- In2AlBi3 [P3m1, #156]: r2SCAN calculated density 6.719 g/cm³, mean nearest-neighbour distance 2.837 Å, lattice parameter a 4.685 Å, cell parameter along the c axis 11.49 Å, mean Bi-site bond distance (CN = 4) 2.871 Å
- Ga3AsSb2 [I-4m2, #119], -1.2% strain applied along the [001] axis: MACE-MPA-0+D3(BJ) (machine-learned potential) softest optical mode frequency at q = 0 (negative if unstable) 53.75 cm⁻¹
- ScInO3 [R3c]: PBEsol static dielectric constant κ 16.5
- w-BN [P63mc, #186]: vdW-DF-C09 calculated direct band gap 8.322 eV; vs measured: BN (hexagonal (layered), P63/mmc): smallest direct gap = 6.42 eV (film, 300 K, photocurrent excitation spectroscopy)
- SrMgS2 [P4/mmm, #123]: PBEsol θD from elastic constants 404.7 K
- antiperovskite Mn3GaC, ferromagnetic (111) planes stacked antiferromagnetically: PBE calculated density 7.278 g/cm³, mean nearest-neighbour distance 2.065 Å
- ordered W0.5Mo0.5O3 [P4/mmm, #123], at 2.5 GPa: PBEsol ΔV/V -1.034 %
- Li2TiTeO6 [Pmm2, #25]: CHGNet 0.3.0 (machine-learned potential) softest optical mode frequency at q = 0 (negative if unstable) 94.17 cm⁻¹
- ordered Mg0.4Cd0.4Hg0.2Se [R3m, #160]: PET-MAD-S 1.6 (machine-learned potential) enthalpy of formation -0.94 eV/atom
- Mn3Ru3In2C2 [P4mm], +1.2% shear strain between [001] and [110]: PBEsol density of states N(E) averaged over approximately EF ± 0.2 eV 0.648 states/eV per atom, spin polarisation in the vicinity of the Fermi level -20.78 %, maximum site-projected spin moment 2.541 μ_B, strain energy 0.507 meV atom⁻¹, tangential stress 1.120 GPa
- PtPd3Ge4 [Pm], -1% biaxial strain in the (001) plane: PBEsol volume per atom 15.8 Å³/atom
- In4NPAs2 [P1, #1]: PBE+D3(BJ) (remark: doubtful: it includes the strain energy of another functional's geometry) ΔE relative to the Pm ordered structure (62% unlike pairs) 5.361 meV atom⁻¹
- Ca2Mn2N [P4/mmm], +0.5% biaxial strain in the (001) plane: PBE (remark: doubtful: differences from other cells or methods may come from unequal k-meshes, smearings or other settings) maximum site-projected spin moment 3.246 μ_B
- rock-salt RbCl: B3LYP calculated direct band gap 6.625 eV; vs measured: band gap = 8.2 eV (rocksalt, 80 K, direct, Γ15(3/2)-Γ1 interband threshold, optical absorption)
- ordered Mg0.6Zn0.4O [R-3m, #166], (0001) in-plane biaxial strain of -1.5%: MACE-MPA-0+D3(BJ) (machine-learned potential) strain energy 4.922 meV atom⁻¹, average in-plane stress (tensile positive) -5.563 GPa
- AlInO3 [R-3c, #167]: SevenNet-l3i5 (machine-learned potential) volume per atom 10.3 Å³/atom